Computed values

PBEsol+D3(BJ) gives Zn$_2$InAl$_3$O$_8$ [Cm, No. 8] (+2% [100] uniaxial strain, lateral dimensions fixed) an effective mass of electrons of 0.28 mₑ.
PET-OMat-S (machine-learned potential) gives NaLiZnS$_2$ [I-4m2, No. 119] a cell volume per atom of 19.1 A^3/atom.
PET-MAD-S 1.6 (machine-learned potential) gives TaWMo$_2$N$_4$ [P3m1, No. 156] a cell volume per atom of 12.2 A^3/atom.
DFT (PBEsol) predicts that Na$_2$Si$_2$O$_5$ [I4$_1$/a, No. 88] has a cell parameter a of 12.32 Å, a c lattice constant of 7.014 Å, a density of 2.272 g/cm³ and a mean nearest-neighbour (NN) spacing of 1.776 Å. Experiment gives it a = 11.869, c = 7.176 Å (diffraction). Experiment gives Na2Si2O5 (phase not stated) a density of 2.496 g/cm³.
rigid-ion Morse (force field) gives Sn$_3$SiO$_8$ [Immm, No. 71] a minimum optical phonon frequency ω$_{min}$ at the Γ point (imaginary modes negative) of 130.5 cm-1.
DFT (PBE) gives Hf$_2$TiCrN$_4$ [P2/m, No. 10] (+3% biaxial strain parallel to (100)) a magnetic moment of 0.17 μB/atom.
WC predicts that In2GaAlSb4 [Fmm2] (remark: doubtful: it includes the strain energy of another functional's geometry) has a total-energy difference E − E(ordered Pm) of -0.627 meV/atom.
DFT (PBEsol) gives an ultrathin sheet of SnS an ionization potential of 4.45 eV.